formula & symmetry & experiment & functional & mean atomic volume [Å3/atom] \\
\hline
NiPt3Ge2Si2 & Pm, no. 6 & - & DFT (PBE) & 15.4 \\
PdCo6 & C2/m, no. 12 & - & DFT (PBE) & 11.7 \\
bismuth oxytelluride & I4/mmm, no. 139 & - & MACE-MPA-0 (machine-learned potential) & 20.6 \\
AlTi3N4 & P3m1, no. 156 & - & DFT (r2SCAN) & 11.7 \\
Pb2SSe & Pmmn, no. 59 & - & PET-OMat-S (machine-learned potential) & 28.5 \\
Au2Cu3 & C2/m & - & DFT (PBEsol) & 13.9 \\
rubidium hexaiodostannate & Fm-3m, no. 225 & volume 43.36 Å³/atom (diffraction) & MACE-MPA-0 (machine-learned potential) & 46.3 \\
SnPbCs2Br3Cl3 & Cmmm, no. 65 & - & DFT (PBEsol) & 36.9 \\
GaAlP2 & P3m1 & - & DFT (PBE) & 20.9 \\
MnFeNi2 & I-4m2 & - & DFT (PBE) & 11.8 \\
Cu2ClI & Pmc2_1, no. 26 & - & DFT (PBE) & 23.8 \\
CdZn4Te5 & Cm & - & DFT (PBEsol) & 29.1 \\
cadmium(II) chloride & R-3m, no. 166 & volume 24.94 Å³/atom (diffraction) & PBE+D3(BJ) & 24.9 \\
MgCd2ZnSe4 & I-4 & - & DFT (PBEsol) & 26.1 \\
Ge2SiN4 & P2_1/m, no. 11 & - & PET-MAD-S 1.6 (machine-learned potential) & 11.6 \\
rock-salt LiBr & Fm-3m & volume 20.81 Å³/atom (diffraction) & DFT (PBE) & 20.9 \\
GaAlNAs & R3m & - & DFT (PBE) & 16.6 \\
Zn2HgCdS4 & P3m1, no. 156 & - & PET-OMAD-S (machine-learned potential) & 22.0 \\
hafnium tetrachloride & P2/c, no. 13 & volume 27.35 Å³/atom (diffraction) & MACE-MPA-0+D3(BJ) (machine-learned potential) & 27.8 \\
MoWSe4 & C2/m, no. 12 & - & PET-OMAD-S+D3(BJ) (machine-learned potential) & 18.7 \\
Cd3SSeTe & P3m1 & - & DFT (PBE) & 30.6 \\
hexagonal close-packed lutetium & - & volume 29.69 Å³/atom (diffraction) & DFT (PBEsol) & 27.5 \\
GeCSi4 & P-1, no. 2 & - & DFT (PBE) & 17.1 \\
Sc6Ga3YN10 & Pm, no. 6 & - & DFT (PBEsol) & 11.1 \\
SnHf3S5Se2Te & Cm, no. 8 & - & PET-MAD-S 1.6 (machine-learned potential) & 24.9 \\
Sn2In2Au5Ag7 & I-42m, no. 121 & - & PET-MAD-S 1.6 (machine-learned potential) & 18.7 \\
VCo2Ni & R-3m & - & DFT (PBEsol) & 10.5 \\
tungsten diphosphide & P-6m2, no. 187 & WP2 (Cmc21): volume 14.64 Å³/atom (diffraction) & DFT (PBEsol) & 16.2 \\
LiNbO3-type lithium tantalate & - & volume 10.56 Å³/atom (diffraction) & SevenNet-0 (machine-learned potential) & 10.9 \\
Li9P2N & R-3m, no. 166 & - & DFT (PBEsol) & 16.3 \\
AlRu2Nb & Fm-3m, no. 225 & volume 14.43 Å³/atom (diffraction) & DFT (LDA) & 14.1 \\
Ag2Li & P-3m1, no. 164 & - & DFT (PBE) & 16.9 \\